Formula  Space group  System  Method  Remark  Result  measured
orthorhombic Pb₂OFCl  Cmme  (110) surface, t_film = 10.6 Å  PBE  -  EA 2.9 eV  -
hexagonal AlW₃C₂  P6₃/mmc  In_{Al}, dopant: In, 16.7%  LDA  -  lattice constant a 3.039 Å; unit-cell edge length c 18.45 Å; mean distance between the dopant and its 12 nearest neighbours 2.959 Å; relative change in mean atomic volume 0.958 %  -
BaTiTe3  P63/mmc  -  PW91  -  electronic DOS in a window of about ±0.4 eV centered on the Fermi energy 0.486 states/eV per atom  -
HfSiS  P4/nmm  -  PBEsol  -  calculated E_gap 0.0 eV  band gap 0 eV (PbFCl-type tetragonal, metallic, no gap)
1T-lithium titanium disulfide  P3̄m1  (101̄0) surface, t_film = 8.8 Å  PBEsol  -  work function φ 4.8 eV  -
rhombohedral Al₂PAs  R3m  (112̄0) surface, t_film = 3.9 Å  PBEsol  -  mean nearest-neighbour distance 2.332 Å; height difference between the highest and lowest nuclei in the film 2.562 Å; shortest interatomic distance 2.298 Å  -
orthorhombic MoWN₂  Imm2  (100) surface, t_film = 7.2 Å  LDA  -  electronic DOS in a window of about ±0.2 eV centered on the Fermi energy 0.649 states/eV per atom  -
corundum vanadium sesquioxide  -  (0001) surface, t_film = 7.1 Å  RPBE  -  electronic DOS in a window of about ±0.2 eV centered on the Fermi energy 0.531 states/eV per atom; spin polarization near the Fermi level 85.23 %; highest spin moment of any atom 1.797 μ_B  -
Sc4SeTe5  Cm  -  rVV10  -  E_form -1.1 eV per atom  -
orthorhombic Ni₃CoSi₈  Pmmm  Fe_{Ni} (site 1 of 2), substitution level 1/6  PBE  doubtful  electronic DOS in a window of about ±0.4 eV centered on the Fermi energy 0.216 states/eV per atom  -
tetragonal TiZrSr₂O₆  I4/m  (100) surface, t_film = 11.2 Å  r2SCAN  -  VBM depth below vacuum 6.3 eV  -
orthorhombic NiFe₂  Immm  -  PBEsol  -  magnetic moment per atom 1.9 μ_B/atom  -